Simulation summary

According to RPBE, cubic AgCu2Al (F-43m) (remark: doubtful: it includes the strain energy of another functional's geometry) has an enthalpy of formation of -0.02 eV atom⁻¹.
According to r2SCAN+rVV10, hexagonal Zr2Mo2C3Si (P6_3mc) has an electronic density of states near the Fermi level (within about 0.4 eV) of 0.360 states/eV per atom.
At the GFN1-xTB (tight binding) level, Ti4CN3 (Pm-3m) shows a lowest optical phonon frequency at Γ (imaginary shown as negative) of 210.2 cm⁻¹.
At the GGA-PBEsol level, monoclinic LaScTa2O8 (P2) shows a calculated smallest direct gap of 3.975 eV.
According to r²SCAN, orthorhombic Na2Li2CrO4 (Cmcm) has a maximum local spin moment of 1.880 μ_B.
At the rVV10 level, Pt2Si3C3Sn2 (P3m1) (+1.2% biaxial strain in the (11-20) plane) shows a volume per atom of 15.7 A^3/atom.
According to LDA, an isolated sheet of WVSe3Te (at the lattice parameters of WMoSe3Te) (remark: doubtful) has a work function φ of 5.58 eV.
At the SevenNet-l3i5 (machine-learned potential) level, PbMgSSe (P4/mmm) (remark: without LO-TO splitting) shows a highest optical phonon frequency at Γ of 186 cm⁻¹.
At the GGA-PBE level, HfZrSnO6 (P3m1) (at 10 GPa) shows an electron effective mass m* of 0.77 m0.
At the r²SCAN level, tetragonal Li2TiWO6 (P4/m) (at the lattice parameters of Li2SnWO6) (remark: doubtful) shows a hole effective mass mh* harmonically averaged over directions of 1.790 m0.
According to PET-MAD-S 1.6 (machine-learned potential), naquite (iron monosilicide) ((111) in-plane biaxial strain of -1%) has a volume per atom of 10.6 A^3/atom.
At the r²SCAN level, WC-type TaC (P-6m2) (remark: doubtful: it includes the strain energy of another functional's geometry) shows an E − E_rocksalt of 439.6 meV atom⁻¹.
At the SevenNet-0 (machine-learned potential) level, SrCuOS (Pmmm) shows an enthalpy of formation of -1.21 eV atom⁻¹.
At the GGA-PBE level, Ga2NP (R3m) shows an enthalpy of formation of -0.25 eV atom⁻¹.
When unstrained CuGaTe2 (I-42d) is measured, a = 5.99, c = 11.91 Å (experimental value quoted from Hahn et al.). When unstrained CuGaTe2 (chalcopyrite, I-42d) is measured, the density is 5.99 g/cm³. At the GGA-PBE level, chalcopyrite copper gallium telluride (+1.5% uniaxial deformation along [001]) shows a cell length a of 6.062 Å, a unit-cell edge length c of 12.35 Å, a mass density of 5.688 g cm⁻³, a mean nearest-neighbour (NN) spacing of 2.619 Å, a min. Cu–1NN distance of 2.595 Å and a longest Cu bond length in the first coordination shell of 2.595 Å.
At the PET-MAD-S 1.6 (machine-learned potential) level, tetragonal Na2AgBiSb2 (P-4m2) (remark: doubtful: it relaxed to a cell whose proportions differ from the given one's by over 8%) shows a lowest optical phonon frequency at Γ (imaginary shown as negative) of 42.98 cm⁻¹.
At the HSE level, an isolated sheet of SnSSe (under an in-plane biaxial strain of +3%) shows a calculated band-gap energy of 1.87 eV.
According to GGA-PBEsol, monoclinic Co4Ag (C2) (under +4.5% shear between [100] and [010]) has a mean nearest-neighbour (NN) spacing of 2.392 Å, a min. Co–1NN distance of 2.344 Å and a longest Co bond length in the first coordination shell of 3.048 Å.
At the GGA-PBEsol level, trigonal InAlNSb (P3m1) shows an electronic density of states near the Fermi level (within about 0.2 eV) of 0.236 states/eV per atom.
At the HSE06@PBE level, trigonal LaAgZnAs2 (P3m1) (under +5.4% shear between [1-100] and [0001]) shows a calculated smallest direct gap of 0.881 eV.
According to GGA-PBEsol, rhombohedral FeIr (R-3m) ((0001) in-plane biaxial strain of +1.5%) has a volume per atom of 13.1 A^3/atom.
At the GFN1-xTB (tight binding) level, ZrSi5N8 (Pm) shows a polycrystalline shear wave velocity of 3.932 km s⁻¹ and a θD from the mean sound velocity of 574.4 K.
According to PBE+D4, an isolated sheet of In3Al2GaSe4Te2 (uniaxial strain of +1.5% parallel to the shortest primitive vector) has an electron effective mass m* of 0.21 m0.
At the GGA-PBE level, rhombohedral Ni4Zn (R-3m) shows an electronic density of states near the Fermi level (within about 0.2 eV) of 1.416 states/eV per atom, a spin polarisation near the Fermi level of -63.18 % and a maximum local spin moment of 0.621 μ_B.